Computed values

At the r²SCAN level, MgZn3Se3Te (space group P3m1, no. 156) (+0.5% (11-20) biaxial strain) shows a computed Eg^dir of 1.053 eV. At the PET-OMAD-S (machine-learned potential) level, TaW2N3 (space group P31m, no. 157) shows a cell volume per atom of 12.0 Å³/atom. According to PBEsol, InGa3PSb2As (space group Pmm2, no. 25) has a polycrystalline longitudinal sound velocity of 4.346 km/s, a polycrystalline shear wave velocity of 2.456 km/s and a Debye temperature (elastic) of 273.8 K. At the PET-OMAD-S (machine-learned potential) level, aluminum (space group R-3m, no. 166) shows a cell volume per atom of 23.1 Å³/atom. In experiments on Al (Fm-3m), the volume is 16.60 Å³/atom (diffraction). At the r²SCAN level, KNaCu2Se2 (space group P-3m1, no. 164) shows a reciprocal of the direction-averaged inverse hole effective mass of 0.201 m_0. At the r²SCAN level, Sn5Ge4Si (space group Imm2, no. 44) (sheared by +2.25% between the [001] and [100] axes) shows a minimum optical phonon frequency ω_min at the Γ point (imaginary modes negative) of 38.94 1/cm. At the r2SCAN0 level, CuZn2GaTe4 (space group I-42m) shows a computed Eg^dir of 2.553 eV. According to PBEsol, In7N2P4As (space group R3m, no. 160) has a formation energy from the elements of 0.00 eV atom⁻¹. At the r²SCAN level, In6WO12 (space group R-3, no. 148) (+1.5% (0001) biaxial strain) shows an a-axis length of 9.661 angstrom, a length of lattice vector c of 8.837 angstrom, a crystal density of 7.426 g/cm³, an average nearest-neighbor distance of 2.035 angstrom, a minimum first-shell distance around W of 1.930 angstrom and a longest W bond length in the first coordination shell of 1.930 angstrom. Experimentally, unstrained In6WO12 (R-3) has a = 9.494, c = 8.952 Å. According to MACE-MPA-0 (machine-learned potential), Mo2IrSi3 (space group P4/mmm, no. 123) (remark: without LO-TO splitting) has a maximum zone-center phonon frequency (no LO-TO splitting) of 300 1/cm. At the PBEsol level, TiAuZnGa (space group Pmmm) shows a Poisson's ratio (Hill) of 0.313, a polycrystalline longitudinal sound velocity of 4.539 km/s, a polycrystalline shear wave velocity of 2.369 km/s and a Debye temperature (elastic) of 317.6 K. According to HSE06, FrInS2 (space group C2/c, no. 15) has a computed band gap Eg of 3.31 eV. According to PBEsol, YAgSe2 (space group P-421m, no. 113) has an elastic constant C13 of 43.91 GPa, an elastic constant C33 of 76.48 GPa, an elastic constant C44 of 30.22 GPa, a Poisson's ratio (Hill) of 0.288, a polycrystalline longitudinal sound velocity of 3.908 km/s and a polycrystalline shear wave velocity of 2.131 km/s. At the PET-OMat-S (machine-learned potential) level, Y2TiRh3 (space group P4/mmm, no. 123) shows an elastic constant C44 of 40.89 GPa, a Poisson's ratio (Hill) of 0.333, a polycrystalline longitudinal sound velocity of 4.884 km/s, a polycrystalline shear wave velocity of 2.443 km/s and a Debye temperature (elastic) of 309.2 K. At the PBEsol level, nickel tungstate (space group P2/c, no. 13) (+1% (001) biaxial strain) (remark: not the ground state) shows a minimum optical phonon frequency ω_min at the Γ point (imaginary modes negative) of 96.03 1/cm. At the PBEsol+SOC level, TlSnBr3 (space group R3c, no. 161) (remark: doubtful: it includes the strain energy of another functional's geometry) shows a formation energy from the elements of -0.88 eV atom⁻¹. At the r2SCAN+rVV10 level, Cu2HgPbS4 (space group I-42m, no. 121) shows a density of states within about 0.2 eV of the Fermi energy of 0.230 states/eV per atom. According to SevenNet-0 (machine-learned potential), CoNi2Fe3 (space group C2/m, no. 12) has a formation energy from the elements of -0.05 eV atom⁻¹. According to CAM-B3LYP, barium nitride (space group R-3c, no. 167) has a computed band gap Eg of 3.37 eV. At the r2SCAN+rVV10 level, OsTlOCl4 (space group C2/m) (+2% biaxial strain in the (100) plane) shows a cell volume per atom of 22.0 Å³/atom. At the PBEsol level, Ga4PAs2Sb (space group P-42m) shows a shear modulus (VRH average) of 40.90 GPa, a Young's modulus (Voigt–Reuss–Hill average) of 102.0 GPa, an elastic constant C11 of 106.0 GPa, an elastic constant C12 of 47.49 GPa, an elastic constant C13 of 47.64 GPa and an elastic constant C33 of 105.6 GPa. According to r²SCAN, RbK2LaBr6 (space group R3) has a static dielectric constant ε0 of 5.2. At the r2SCAN+D3(BJ) level, HfZrPtS6 (space group P3m1) shows a formation energy from the elements of -1.43 eV atom⁻¹. According to PBEsol, Hg2SSe (space group P63mc) has an elastic constant C44 of 12.55 GPa, a Poisson's ratio (Hill) of 0.377, a polycrystalline longitudinal sound velocity of 3.083 km/s, a polycrystalline shear wave velocity of 1.371 km/s and a Debye temperature (elastic) of 153.4 K.